Calculated properties

## Ir3PtSi4 (iridium platinum silicide) (No. 123)
hybrid DFT (HSE06) results
density of states within about 0.2 eV of the Fermi level: 0.383 states/eV per atom

## Zn3S2Se (I-4m2), -1.5% biaxial strain in the (100) plane
PET-OMat-S (machine-learned potential) results
energy relative to the unstrained cell: 3.807 meV/atom
mean in-plane stress, positive in tension: -1.933 GPa

## ZrReSn2S8 (zirconium rhenium tin sulfide) (No. 12)
HSEsol+SOC results
calculated band gap: 0.0 eV

## Ba-Ni-Pt compound Ba2Ni2Pt (No. 164)
PET-OMat-S (machine-learned potential) results
elastic constant C11: 96.00 GPa
elastic constant C12: 38.32 GPa
elastic constant C13: 0.22 GPa
elastic constant C33: -0.23 GPa
elastic constant C44: 0.21 GPa
highest zone-centre vibration of the computed cell: 200.4 cm⁻¹

## Zr5MoN6 (zirconium molybdenum nitride) (No. 187)
AM05 results
density of states within about 0.4 eV of the Fermi level: 0.411 states/eV per atom

## MgGeN2 (No. 156), uniaxially strained by -1% along [0001]
PBE0 results
calculated smallest direct gap: 2.185 eV
lab value: MgGeN2 (Pna21): band gap 4.28 eV (film, optical transmittance)

## WTe3Se8 (No. 166), 2 GPa
DFT-LDA results
calculated band gap: 0.0 eV

## PNO2F6 (Cmmm), at 0.5 GPa
HSE06+D3 results
calculated smallest direct gap: 5.427 eV

## SnCl4 (tin chloride) (No. 15), 3 GPa
HSE06+D3(BJ) results
lowest optical phonon at the zone centre (negative if imaginary): 50.00 cm⁻¹

## LaTaO4 (Cmc21), +2% uniaxial strain along [010]
DFT (r2SCAN) results
static dielectric constant: 49
lab value: unstrained LaTaO4 (monoclinic P21/c): static permittivity 21.2 (ceramic, 300 K, infrared reflectivity fit)

## ordered In0.5Ga0.5N (No. 115), -1% isotropic strain within the (100) plane
GFN1-xTB (tight binding) results
volume: 15 Å³/atom

## α′-Ag3In (No. 221), +3.6% [110]/[001] shear strain
WC results
remark: doubtful
energy relative to the unstrained cell: 1.182 meV/atom

## Mn2GaSi (manganese gallium silicide) (No. 65)
PBEsol+SOC results
density of states within about 0.4 eV of the Fermi level: 0.676 states/eV per atom
largest spin moment on one atom: 1.959 μB
largest orbital moment on one atom, in size: 0.021 μB

## ordered TiCd0.75Hg0.25 (No. 139)
DFT-LDA results
magnetic moment: 0.0 μB/atom

## HgZn2SSe2 (No. 8)
PET-MAD-S 1.6 (machine-learned potential) results
remark: without LO-TO splitting
highest zone-center phonon: 293 cm-1

## Au2HgSiS2Se2 (No. 5)
DFT (r2SCAN) results
density: 6.781 g/cm³
mean distance to the nearest neighbour: 2.282 Å
lattice constant a: 12.13 Å
lattice constant b: 5.989 Å
lattice constant c: 6.456 Å
β of the conventional cell: 118.1 °

## Li2HgSnSeTe3 (No. 8), uniaxially strained by +0.8% along [010]
GW (G₀W₀@r2SCAN) results
calculated band gap: 1.5 eV

## NaLuS2 (sodium lutetium sulfide) (No. 166)
DFT (PBEsol) results
mean electronic relative permittivity: 5.506
long-wavelength refractive index (mean over directions): 2.346
birefringence (extraordinary less ordinary index): -0.344

## ordered In0.25Ga0.75As0.75Sb0.25 (No. 156)
DFT (PBEsol) results
shear modulus (Hill average): 31.62 GPa
Young's modulus (Hill average): 80.55 GPa
elastic constant C11: 102.9 GPa
elastic constant C12: 42.57 GPa
elastic constant C13: 28.71 GPa
elastic constant C33: 128.5 GPa

## LaPd2B2C (I4/mmm)
HISS results
density of states within about 0.2 eV of the Fermi level: 0.270 states/eV per atom

## NaLi3HfS4 (sodium lithium hafnium sulfide) (No. 215)
r2SCAN+D3(BJ) results
calculated band gap: 3.9 eV

## Mg3Mn3Se4Te2 (P3m1), +3% biaxial strain in the (0001) plane, other dimensions held
DFT (r2SCAN) results
remark: not the ground state; without LO-TO splitting
highest zone-center phonon: 292 cm-1

## Sr-Zn-In compound Sr2ZnIn3 (No. 8)
DFT (r2SCAN) results
electron-phonon coupling constant λ: 0.302
electrons' mean free path at 300 K: 9.038 nm

## LaRu2Sb2 (I4/mmm)
PET-OMat-S (machine-learned potential) results
remark: without LO-TO splitting
highest zone-center phonon: 241 cm-1